Within HSE06 hybrid DFT, Ta₂Nb (P3̄m1) is found to have an electronic DOS in a window of about ±0.2 eV centered on the Fermi energy of 1.033 states/eV per atom and a mean magnitude of the group velocity on the Fermi surface of 4.525 10⁵ m/s.
Within PET-OMat-S (machine-learned potential), the (110) surface plane of L10 TaIr (8.1 Å thick film) is found to have a γ_surf of 2.8 J/m2.
BaPb₄Se₅ (Immm) was studied in BEEF-vdW (remark: doubtful: it includes the strain energy of another functional's geometry), where its formation energy equals -0.9 eV atom⁻¹.
Within DFT-LDA, the Ge_{O} defect (2-fold site) in VMoO₅ (P4/n) (1 in every 20 substituted) (remark: doubtful: it includes the strain energy of another functional's geometry) is found to have a ΔE_sub of 5.1 eV.
The (010) surface plane of Cs₄PtO₄ (C2/m) (13.2 Å thick film) was studied in HSE06 hybrid DFT, where its ionization potential equals 4.1 eV.
Sb substituting for Ta (site 1 of 3) in Ta2S3 (P6322) (1 in 24) was studied in r2SCAN+SOC, where its electronic DOS in a window of about ±0.4 eV centered on the Fermi energy equals 0.412 states/eV per atom.
Ag2In2S3O (Pm) was studied in GGA-PBEsol, where its O–neighbour distance averaged over the 4 closest atoms equals 2.222 Å and its S–neighbour distance averaged over the 4 closest atoms equals 2.557 Å.
The (100) surface plane of Sr₂CuO₂ClI (I4mm) (4.0 Å thick film) was studied in GGA-PBEsol, where its E_vac − E_F equals 5.2 eV.
A (11-20) film of LaYCu2Si2 (about 8 Å thick (on the ordered crystal's own axes)) was studied in HSE06 hybrid DFT, where its theoretical band gap equals 0.0 eV.
Within PET-OMat-S+D3(BJ) (machine-learned potential), Sb₂S₂Te (R3̄m) is found to have a formation energy of -0.2 eV atom⁻¹.
Within N12-SX, the (110) surface plane of ordered ZnSe₀.₅Te₀.₅ (I4̄2d) (18.6 Å thick film) is found to have an ionization potential of 5.8 eV.
Ti₃Pd₅ (P4/mmm) was studied in DFT-LDA, where its electronic DOS in a window of about ±0.4 eV centered on the Fermi energy equals 0.816 states/eV per atom.
The (010) surface plane of BiGaSe₃ (P2₁/m) (3.9 Å thick film) was studied in DFT-LDA (remark: doubtful: it includes the strain energy of another functional's geometry), where its γ_surf equals 0.3 J/m2.
LaY4Bi4Sb (Immm) was studied in HLE17, where its electronic DOS in a window of about ±0.4 eV centered on the Fermi energy equals 0.540 states/eV per atom.
Within PBEsol0, Sr₂NbSbO₇ (Cm) is found to have a theoretical band gap of 4.6 eV.
The P_{As} defect (next to 2 Al and 2 B) in Al₃B₂As₅ (Cm) (1 in every 25 substituted) was studied in HSE12s, where its theoretical width of the largest electronic gap close to E_F equals 1.358 eV and its theoretical ε(lowest unoccupied) − ε(highest occupied) equals 1.358 eV.
Within GGA-PBEsol, the neutral Cs_{Rb} defect in ordered Cs₀.₅Rb₀.₅C (Pnma) (pure-element reservoirs, 32-atom supercell) is found to have an E_form of 0.1 eV.
Within MACE-MPA-0 (machine-learned potential), the neutral Liᵢ defect in TiSn₂Pt₂Se₁₀ (P3m1) (pure-element reservoirs, 45-atom supercell) (remark: doubtful: it includes the strain energy of another functional's geometry) is found to have an E_form of -1.6 eV.
SrTiF6 (R-3m) was studied in DFT-LDA, where its conduction-band effective mass equals 4.24 m_0.
Within r2SCAN meta-GGA, the Mg_{Bi} defect in LuBi₂O₄At (P4/mmm) (1 in every 8 substituted) is found to have an a-axis length of 3.858 Å, a unit cell dimension c of 10.18 Å, a ⟨d⟩ from the doped site to its 4 NNs of 2.024 Å and a ΔV/V (per-atom volumes) of 1.668 %.
The (110) surface plane of Au₈Ge (I4/mmm) (6.2 Å thick film) was studied in DFT-LDA (remark: doubtful: it includes the strain energy of another functional's geometry), where its γ_surf equals 1.6 J/m2.
Within rMS-RPBEl, the neutral Cᵢ defect in VNbMo₂O₁₀ (P4mm) (pure-element reservoirs, 28-atom supercell) (remark: doubtful: it includes the strain energy of another functional's geometry) is found to have an E_form of 4.3 eV.
Within LDA+U, the Ga_{V} defect in zircon-type ScVO₄ (1 in every 8 substituted) is found to have a total magnetization of the cell of 2.002 μB and a largest atomic spin magnetic moment of 0.275 μB.
Within r2SCAN+D3(BJ), V substituting for Hf (next to 4 S, 1 Se and 1 Te) in Hf5S6Se2Te2 (Cm) (1 in 10) (remark: doubtful: the moment doesn't fit the electron count, so bands are partly filled on this k-mesh) is found to have a theoretical ε(lowest unoccupied) − ε(highest occupied) of 0.000 eV.
In experiments on TiSi2 (Fddd), the formation enthalpy is -170.9 kJ/mol (powder, high-temperature calorimetry). Within optB88-vdW, C54 TiSi₂ (remark: doubtful: it includes the strain energy of another functional's geometry) is found to have a formation energy of -0.4 eV atom⁻¹.
AuCu₂Zn (I4/mmm) was studied in r2SCAN meta-GGA, where its a-axis length equals 3.803 Å and its unit cell dimension c equals 7.497 Å.
Within r2SCAN meta-GGA, the Au_{Mg} defect in MgBeSi₂P₄ (I4̄) (1 in every 4 substituted) is found to have a ΔE_sub of 1.7 eV.
Experimentally, BaLa2ZnO5 (I4/mcm) has an optical gap of 4.7 eV (roughly, from a Tauc plot for an indirect gap, at an unstated temperature, by diffuse reflectance, on a powder). The Sr_{Ba} defect in BaLa₂ZnO₅ (I4/mcm) (1 in every 4 substituted) was studied in HSE06 hybrid DFT, where its theoretical width of the largest electronic gap close to E_F equals 4.700 eV and its theoretical ε(lowest unoccupied) − ε(highest occupied) equals 4.700 eV.
CdZnO2 (Cmc21) was studied in HSE06 hybrid DFT, where its theoretical minimum direct energy gap equals 1.374 eV.
Within r2SCAN+SOC, the (100) surface of HfAu5 (C2/m) (4.4 Å film) (remark: doubtful: it includes the strain energy of another functional's geometry) is found to have a γ_surf of 1.1 J/m2.
In the lab, SrZrO3 (Pnma) shows a formation enthalpy of -1767.3 kJ/mol, or -3.6634 eV/atom (298 K). Within HSE06 hybrid DFT, tetragonal SrZrO₃ (I4/mcm) is found to have a formation energy of -3.5 eV atom⁻¹.
La₂Ir₃Ga (R3̄m) was studied in r2SCAN meta-GGA, where its electronic DOS in a window of about ±0.4 eV centered on the Fermi energy equals 0.513 states/eV per atom.